First-principles data

With DFT (PBE), we obtain for tetragonal strontium ruthenium lead oxide Sr2RuPbO6 [I4/m] (same cell size and shape as Sr2RuSnO6) an average nearest-neighbor distance of 2.089 Å and an average nearest-neighbor distance at the 6-coordinate Pb site of 2.183 Å. With MACE-MPA-0 (machine-learned potential), we obtain for monoclinic ZnGeO3 [Cm] a ΔE_f of -1.6 eV atom⁻¹. Calculations on hexagonal tantalum carbide TaC [P-62m] with DFT (PBE) yield a N(E) within ~0.2 eV of E_F of 0.636 states/eV per atom, a Hill-averaged shear modulus G_H of 65.80 GPa, a modulus of elasticity (Hill average) of 182.2 GPa, an elastic stiffness constant C11 of 288.7 GPa, an elastic stiffness constant C12 of 241.5 GPa and an elastic stiffness constant C13 of 209.8 GPa. Experiment gives TaC (Fm-3m) a shear modulus of 216 GPa (room-temperature experiment of Brown et al. 1966) and a Young's modulus of 560 GPa. Calculations on tetragonal strontium niobium tin oxide Sr2NbSnO6 [P4/mmm] with DFT (PBEsol) yield a lattice constant a of 4.050 Å, a c of 8.147 Å, a ρ_calc of 6.000 g/cm3 and an average nearest-neighbor distance of 2.186 Å. With PET-MAD-S 1.6 (machine-learned potential), we obtain for galena (PbS) (rock-salt (B1) input geometry) a Hill-averaged shear modulus G_H of 27.54 GPa, a modulus of elasticity (Hill average) of 71.12 GPa, an elastic stiffness constant C11 of 130.9 GPa, an elastic stiffness constant C12 of 19.63 GPa, an elastic stiffness constant C44 of 16.49 GPa and a Poisson's ratio (Voigt–Reuss–Hill average) of 0.291. Experimentally, it has a shear modulus of 33 GPa (cubic, 293 K, polycrystal average from single-crystal data), a Young's modulus of 84 GPa (cubic, polycrystal, 293 K, isotropic average from single-crystal data), a C11 of 127 GPa (galena, single crystal, 298 K), a C12 of 29.8 GPa (300 K), a C44 of 24.8 GPa (galena, single crystal, 298 K) and a Poisson's ratio of 0.28 (rock salt, ultrasonic sound velocity). With DFT (PBE), we obtain for tetragonal Mg3ZnS2Se2 [I4/mmm] a volume of 19 A^3/atom. With DFT (PBE), we obtain for tetragonal lithium scandium iron oxide LiScFe2O4 [P4/mmm] (P = 2 GPa) a N(E) within ~0.2 eV of E_F of 0.453 states/eV per atom, a spin polarization near the Fermi level of -58.91 % and a maximum local spin moment of 2.542 μ_B. Calculations on trigonal CSi3 [P3m1] (+0.5% (0001) biaxial strain) with SevenNet-0 (machine-learned potential) yield a volume of 14 A^3/atom.